Calculations on Zn3SnO5 [Cmcm] with the learned potential PET-MAD, at its own relaxed structure and not DFT's yield a volume after relaxation with a machine learning potential of 10.69 Å3/atom, a MLIP formation energy (MLIP-relaxed structures) of -1.589 eV atom⁻¹ and a ML-potential decomposition energy (negative if stable, all structures relaxed with the same potential) of 138 meV/atom.
Calculations on orthorhombic Zn3TiO5 [Pmma] with the learned potential PET-MAD, at its own relaxed structure and not DFT's yield a volume after relaxation with a machine learning potential of 11.01 Å3/atom, a MLIP formation energy (MLIP-relaxed structures) of -2.199 eV atom⁻¹ and a ML-potential decomposition energy (negative if stable, all structures relaxed with the same potential) of 31 meV/atom.
With the learned potential PET-MAD, at its own relaxed structure and not DFT's, we obtain for orthorhombic Ca2ZrSe4 [Pbam] a volume after relaxation with a machine learning potential of 26.09 Å3/atom, a MLIP formation energy (MLIP-relaxed structures) of -1.956 eV atom⁻¹ and a ML-potential decomposition energy (negative if stable, all structures relaxed with the same potential) of 48 meV/atom.
With the learned potential PET-MAD, at its own relaxed structure and not DFT's, we obtain for orthorhombic BaZn6 [Cmmm] a volume after relaxation with a machine learning potential of 19.31 Å3/atom, a MLIP formation energy (MLIP-relaxed structures) of -0.190 eV atom⁻¹ and a ML-potential decomposition energy (negative if stable, all structures relaxed with the same potential) of 72 meV/atom.
Calculations on vasilite (Pd16S7) with the learned potential PET-MAD, at its own relaxed structure and not DFT's yield a volume after relaxation with a machine learning potential of 16.14 Å3/atom, a MLIP formation energy (MLIP-relaxed structures) of -0.160 eV atom⁻¹ and a ML-potential decomposition energy (negative if stable, all structures relaxed with the same potential) of 166 meV/atom. As measured, it has a volume of 15.48 Å³/atom (diffraction) and a formation enthalpy of -579 kJ/mol, or -0.261 eV per atom (give or take 0.016, at 298 K, by high-temperature mixing calorimetry).
With the learned potential PET-OMATPES, at its own relaxed structure and not DFT's, we obtain for eta-uranium(VI) oxide a volume after relaxation with a machine learning potential of 13.29 Å3/atom, a MLIP formation energy (MLIP-relaxed structures) of -3.244 eV atom⁻¹ and a ML-potential decomposition energy (negative if stable, all structures relaxed with the same potential) of 23 meV/atom. In the lab, UO3 (Pm-3m) shows a volume of 17.82 Å³/atom (diffraction). In the lab, UO3 (phase not stated) shows a formation enthalpy of -291 kcal/mol (298 K).
Calculations on MoSe [R-3m] with the learned potential PET-MAD, at its own relaxed structure and not DFT's yield a volume after relaxation with a machine learning potential of 19.39 Å3/atom, a MLIP formation energy (MLIP-relaxed structures) of -0.189 eV atom⁻¹ and a ML-potential decomposition energy (negative if stable, all structures relaxed with the same potential) of 377 meV/atom. Experimentally, Mo6Se6 (phase not stated) has a formation enthalpy of -478.4 kJ/mol (298 K, fluorine combustion calorimetry).
Calculations on orthorhombic zirconium dioxide [Pnma] with the learned potential PET-MAD, at its own relaxed structure and not DFT's yield a volume after relaxation with a machine learning potential of 11.39 Å3/atom, a MLIP formation energy (MLIP-relaxed structures) of -3.726 eV atom⁻¹ and a ML-potential decomposition energy (negative if stable, all structures relaxed with the same potential) of 29 meV/atom. In the lab, ZrO2 (P21/c) shows a volume of 11.70 Å³/atom (diffraction). In the lab, ZrO2 (baddeleyite, P21/c) shows a formation enthalpy of -1100.6 kJ/mol.
With the learned potential PET-MAD, at its own relaxed structure and not DFT's, we obtain for rhombohedral yttrium indium oxide [R3m] a volume after relaxation with a machine learning potential of 14.18 Å3/atom, a MLIP formation energy (MLIP-relaxed structures) of -2.829 eV atom⁻¹ and a ML-potential decomposition energy (negative if stable, all structures relaxed with the same potential) of 46 meV/atom. When YInO3 (P63cm) is measured, the volume is 13.86 Å³/atom (diffraction).
Calculations on Hf2ZrN4 [Cmcm] with the learned potential PET-MAD, at its own relaxed structure and not DFT's yield a volume after relaxation with a machine learning potential of 11.88 Å3/atom, a MLIP formation energy (MLIP-relaxed structures) of -1.892 eV atom⁻¹ and a ML-potential decomposition energy (negative if stable, all structures relaxed with the same potential) of -18 meV/atom.
Calculations on tetragonal Ti8Zn12Sn21 [P-4] with the learned potential PET-MAD, at its own relaxed structure and not DFT's yield a volume after relaxation with a machine learning potential of 23.88 Å3/atom, a MLIP formation energy (MLIP-relaxed structures) of -0.020 eV atom⁻¹ and a ML-potential decomposition energy (negative if stable, all structures relaxed with the same potential) of 160 meV/atom.
With the learned potential PET-MAD, at its own relaxed structure and not DFT's, we obtain for orthorhombic TaGa2Ge2 [Pmma] a volume after relaxation with a machine learning potential of 18.39 Å3/atom, a MLIP formation energy (MLIP-relaxed structures) of -0.028 eV atom⁻¹ and a ML-potential decomposition energy (negative if stable, all structures relaxed with the same potential) of 152 meV/atom.